First-principles data

1. La₃Zn₂Sn₂ [Immm]: MACE-MPA-0 (machine-learned potential) volume 29 Å³ per atom
2. ScIrO4 [P21/c]: r2SCAN+rVV10 volume 11 Å³ per atom
3. SrPdZnSn2 [P4/nmm]: PBEsol volume 23 Å³ per atom
4. ordered Cu₂Sn₀.₅Si₀.₅SeTe₂ [Cm]: PET-OMAD-S (machine-learned potential) volume 25 Å³ per atom
5. bcc Ag: PBEsol volume 17 Å³ per atom [measured: Ag (Fm-3m): volume = 17.05 Å³/atom (293 K, diffraction)]
6. Ti2InGa [P4/mmm]: r2SCAN+D3(BJ) volume 17 Å³ per atom
7. Cu₂SnBr₆ [R3̄]: HSE06+D3 volume 29 Å³ per atom
8. Co₅Pd₃ [P3m1]: MACE-MPA-0 (machine-learned potential) volume 13 Å³ per atom
9. SrMgCl₄ [Cmmm]: SCAN+rVV10 volume 27 Å³ per atom
10. V6WMn [P4/mmm]: PET-OMat-S (machine-learned potential) volume 13 Å³ per atom
11. LiSbS [P2₁/m]: r2SCAN volume 23 Å³ per atom
12. ordered TiRu₂Sn₀.₅Ge₀.₅ [P4/mmm]: r2SCAN volume 15 Å³ per atom
13. Fe₂Pd₃Ni [C2/m]: PET-OMat-S (machine-learned potential) volume 13 Å³ per atom
14. Ni₂B [I4/mmm]: PBEsol volume 9 Å³ per atom [measured: Ni2B (I4/mcm): volume = 8.82 Å³/atom (diffraction)]
15. SrRuPb₂O₆ [P2₁/c]: r2SCAN volume 15 Å³ per atom
16. ordered BaIn₀.₅Ga₁.₅O₄ [R3̄m]: PBEsol volume 14 Å³ per atom
17. ordered SrCaMg₀.₅Cd₀.₅P₂ [Cm]: PBEsol volume 24 Å³ per atom
18. Hf₅In₃ [P4/mmm]: PBEsol volume 21 Å³ per atom
19. ordered BaNiSi₀.₂₅Ge₁.₇₅ [Cm]: PET-OMat-S (machine-learned potential) volume 22 Å³ per atom
20. Ru₂CoNi₂Al₃ [R3m]: PBEsol volume 12 Å³ per atom
21. CrCo5Ga4 [P4/mmm]: r2SCAN volume 12 Å³ per atom
22. ZrTi2Ni9 [R-3m]: r2SCAN volume 12 Å³ per atom
23. Zr2V3Ir [P63/mmc]: r2SCAN volume 17 Å³ per atom
24. Zr5NbC6 [C2/m]: PET-OMat-S (machine-learned potential) volume 13 Å³ per atom